{"formula": "TiFe2Ga", "sg": "P4/mmm", "xc": "DFT-LDA", "magnetization M [μB per atom]": 0.1}
{"formula": "CrSCl", "case": "two-dimensional (2D) nanosheet, parallel-stacked bilayer, Cl on top of Cl", "xc": "LAK", "magnetization M [μB per atom]": 1.0}
{"formula": "Ti4CrWAl2Ga2", "sg": "P2/m", "case": "2 + 2 superlattice", "xc": "DFT-LDA", "magnetization M [μB per atom]": 0.2}
{"formula": "IrNi4", "sg": "I4/m", "xc": "DFT (r2SCAN)", "magnetization M [μB per atom]": 0.7}
{"formula": "Y2MoO2", "sg": "I4/mmm", "xc": "rMS-RPBEl", "magnetization M [μB per atom]": 0.8}
{"formula": "PbFCl-type NdSF", "xc": "r²SCAN0", "magnetization M [μB per atom]": 1.0}
{"formula": "ZrMnZn3Hg", "sg": "R3m", "xc": "DFT (r2SCAN)", "magnetization M [μB per atom]": 0.3}
{"formula": "Mg2Cd2CoCu3", "sg": "P4mm", "case": "1 + 1 superlattice", "xc": "PBEsol+SOC", "magnetization M [μB per atom]": 0.1}
{"formula": "GdZn2Ge2", "sg": "I4/mmm", "xc": "DFT (PBEsol)", "magnetization M [μB per atom]": 1.4}
{"formula": "MgIr2CoC", "sg": "P4/mmm", "xc": "HSE03", "remark": "doubtful", "magnetization M [μB per atom]": 0.4}
{"formula": "Fe2RuRhPt2", "sg": "P4mm", "case": "periodic 2/2 multilayer", "xc": "DFT (r2SCAN)", "remark": "doubtful", "magnetization M [μB per atom]": 1.1}
{"formula": "Rh6FeIr", "sg": "P-6m2", "case": "periodic 1/1 multilayer", "xc": "LDA (VWN)", "magnetization M [μB per atom]": 0.5}
{"formula": "ScTiGa", "sg": "P4/nmm", "xc": "WC", "magnetization M [μB per atom]": 0.1}
{"formula": "CoNiFeCu", "sg": "Pmm2", "case": "periodic 1/1 multilayer", "xc": "DFT (PBEsol)", "magnetization M [μB per atom]": 1.2}
{"formula": "ScTiAu2", "sg": "Pmm2", "case": "periodic 1/1 multilayer", "xc": "PBEsol+SOC", "magnetization M [μB per atom]": 0.1}
{"formula": "YLuCr2O8", "sg": "I-4m2", "case": "periodic 1/1 multilayer", "xc": "vdW-DF-cx", "magnetization M [μB per atom]": 0.2}
{"formula": "KRbEu2O4", "sg": "P2/m", "case": "1 + 1 superlattice", "xc": "DFT (PBEsol)", "magnetization M [μB per atom]": 1.5}
{"formula": "LuScMn2Ru2Si2Ge2", "sg": "C222", "case": "1 + 1 superlattice", "xc": "hybrid DFT (HSE06)", "magnetization M [μB per atom]": 0.6}
{"formula": "Cu2CrSbTe4", "sg": "R-3m", "case": "periodic 2/2 multilayer", "xc": "hybrid DFT (HSE06)", "magnetization M [μB per atom]": 0.4}
{"formula": "Ir3PtCoNi", "sg": "Pm", "case": "periodic 1/1 multilayer", "xc": "TASK", "magnetization M [μB per atom]": 0.6}
{"formula": "MnCo2Sn", "sg": "P4/mmm", "xc": "DFT (r2SCAN)", "magnetization M [μB per atom]": 1.3, "experiment": "MnCo2Sn (Fm-3m): saturation moment per atom = 1.27 μB (saturation magnetisation)"}
{"formula": "Sr2MnZnO2Se2", "sg": "P3m1", "xc": "N12-SX", "magnetization M [μB per atom]": 0.6}
{"formula": "VSnO4", "sg": "P-421m", "case": "periodic 2/2 multilayer", "xc": "hybrid DFT (HSE06)", "magnetization M [μB per atom]": 0.2}
{"formula": "NiCo3Al2", "sg": "P4/mmm", "xc": "r²SCAN-L", "magnetization M [μB per atom]": 0.4}